Calculated properties

With PBE+D3(BJ), we obtain for a 2D slab of ordered W0.5Mo0.5SSe (Cm) (1-layer) a formation enthalpy of -0.7 eV atom⁻¹. Calculations on Al4Sr (I4/mmm) with MACE-MPA-0 (machine-learned potential) yield a formation enthalpy of -0.2 eV atom⁻¹. With DFT (LDA), we obtain for the Co2CaP2(100) surface (I4/mmm) (t_film = 7.6 Å) a total magnetic moment per atom of 0.0 μ_B/atom. Calculations on Ta2HfGe2Si4 (C222) with PET-OMat-S (machine-learned potential) (remark: without LO-TO splitting) yield a top zone-centre optical mode of 381 1/cm. With PBE+D3(BJ), we obtain for a 2D slab of MgBrI (P3m1) (3-layer stack) a ⟨dNN⟩ of 2.773 Å, a thickness between the outermost atoms of 16.27 Å and a mean interlayer distance of 6.542 Å. With DFT (LDA), we obtain for the point defect Ca_Ba in PtBaSi3 (I4mm) (1/5 substitution) a near-Fermi-level density of states (DOS, window half-width ≈ 0.4 eV) of 0.323 states/eV per atom. With DFT-PBE, we obtain for the neutral point defect Ti_Hf in ordered Hf0.5Ti0.5O2 (P-421m) (simulation box of 24 atoms) an avg. 1NN radial relaxation around the defect (+ outward, − inward) of -0.079 Å and a displacement d_max of the most displaced host atom of 0.216 Å. Calculations on the point defect Al_Hg (site 2 of 2) in ordered Zn0.5Hg0.5S (Cm) (1/9 substitution) with DFT-PBE yield a calculated largest gap near EF of 0.647 eV and a calculated ε(lowest unoccupied) − ε(highest occupied) of 0.000 eV. Calculations on the point defect C_N in wurtzite BN (1-in-18 doping, with -0.75% equibiaxial strain parallel to (0001)) with HSE03 (remark: doubtful) yield a cell spin magnetic moment of 0.500 Bohr magnetons and a maximum atom-resolved spin moment of 0.117 Bohr magnetons. With DFT-PBEsol, we obtain for the (010) surface of alpha-V2O5 (Pmmn) (5.8 Å film) a calculated Eg (direct) of 1.922 eV. When bulk V2O5 (Pmmn) is measured, the smallest direct gap is 2.3 eV (powder, diffuse reflectance). Calculations on the CaF2-type Al2Pt(110) surface (t_film = 4.2 Å) with DFT-PBE yield a workfunction of 4.5 eV. With DFT-PBE, we obtain for the PdSeS(100) surface (Pca21) (t_film = 11.4 Å) a workfunction of 5.1 eV. With DFT-PBE, we obtain for a neutral Ga vacancy in Li2RhGa (F-43m) (32-atom cell, from the pure elements) (remark: doubtful: it includes the strain energy of another functional's geometry) a formation energy of 2.6 eV. With DFT-PBE, we obtain for the CuYOTe(11-20) surface (P3m1) (t_film = 4.0 Å) an E_vac − E_CBM of 2.5 eV. Calculations on the neutral point defect As_Al in AlPt2Ti2As (Pmn21) (simulation box of 24 atoms) with DFT-PBEsol (remark: doubtful: the average over energy may be far from the value at the Fermi level itself, and can even change the other way) yield a near-Fermi-level density of states (DOS, window half-width ≈ 0.4 eV) of 0.582 states/eV per atom. With r²SCAN+D3(BJ), we obtain for BiSbSe2S (R3m) an electron band mass of 0.24 m₀.